Q: What does DFT (r2SCAN) give for a (0001) slab of TiVInC (P-3m1, trigonal)?
A: The surface energy is 1.73 J m-2.

Q: What does DFT (r2SCAN) give for Pd4Au3 (Immm)?
A: The √⟨v_F²⟩ is 4.18 10⁵ m/s, the plasma energy along the a direction is 5.81 eV, the Drude plasma frequency for E ∥ b is 5.53 eV and the ωp (E ∥ c) is 4.71 eV.

Task: estimate the r2SCAN, with independent particles result for La₂Co₂AlC (Immm, orthorhombic).
Answer: thin-film extinction coefficient (k) at λ = 193 nm 1.81, n_film(193 nm) 1.42 and absorber thickness for OD = 3 at λ = 193 nm 61 nm

Q: What does DD-r2SCANH with spin-orbit coupling give for BaHfN2 (P4/nmm)?
A: The computed Eg is 2.52 eV.
Experimentally, BaHfN2 (P4/nmm) has a band gap of 2.17 eV (polycrystal, optical absorption edge).

Task: estimate the HSE06 with spin-orbit coupling where it matters, at 300 K result for CuCdAlS3 (Cm).
Answer: HSE06 density-of-states hole mass mdh 2.94 m_e

Q: What does r2SCAN+rVV10 give for a (012) slab of PrRhIn₄ (Pmma, orthorhombic)?
A: The surface energy is 1.06 J m-2.

Task: estimate the hybrid DFT (HSE06) result for RaSr₂O₃ (P-3m1, trigonal).
Answer: computed minimum direct band gap 4.00 eV

Q: What does r2SCAN with the gap of HSE06, with independent particles give for Ca3IrO6 (P21/c) (gap: HSE06, wavelength: 318, period: 87, width: 26, height: 131)?
A: The n_film(318 nm) is 2.27 and the thin-film extinction coefficient (k) at λ = 318 nm is 1.59.

Task: estimate the r2SCAN+rVV10 result for MgZnSn2Sb4 (I-4).
Answer: rigidity modulus 22 GPa and Young's modulus 56 GPa

Q: What does PBEsol, for the best-conducting or the mean polarisation give for SrSc₂O₂ (I4/mmm, tetragonal) (wavelength: 1550, thickness: 10) (remark: above a zero of ε1 at 2.05 eV that is too damped to count)?
A: The lowest plasmon energy for the most conductive or the average polarisation is 11.52 eV.

Q: What does Eliashberg theory (on r2SCAN's linear response, with PBEsol's spin-orbit correction) give for ScPtAl (P-62m, hexagonal)?
A: The γ (r2SCAN, with SOC correction if any) is 7.10 mJ/(mol K²), the r2SCAN superconducting critical temperature from the anisotropic Eliashberg equations with any spin–orbit coupling (SOC) correction applied is 1.8 K, the electron-phonon coupling constant λ is 0.57, the isotropic Migdal–Eliashberg critical temperature is 1.5 K, the relative spread of the superconducting gap over the Fermi surface (r2SCAN, with any SOC correction) is 90 % and the clean-limit London penetration depth is 64 nm.

Task: estimate the r2SCAN+rVV10 result for a (01-12) slab of LuBiO₃ (R3c, rhombohedral).
Answer: surface energy 0.93 J m-2

Q: What does r2SCAN+rVV10 give for 1T-ZrS₂?
A: The V/N is 22.9 Å³ per atom.

Task: estimate the phonons alone in PBEsol, at 300 K result for SrCa₂Zn₂ (Cmmm, orthorhombic).
Answer: electronic mean free path ℓ at T = 300 K 7.2 nm

Task: estimate the PBEsol, for the best-conducting or the mean polarisation result for Li₂Sr₂Ge₃ (Cmcm, orthorhombic) (wavelength: 633, thickness: 10) (remark: above a zero of ε1 at 1.06 eV that is too damped to count).
Answer: lowest plasmon energy for the most conductive or the average polarisation 12.51 eV

Task: estimate the hybrid DFT (HSE06) result for ordered Mg₀.₈Zn₀.₂Se (R3m, rhombohedral).
Answer: formation energy -1.30 eV atom⁻¹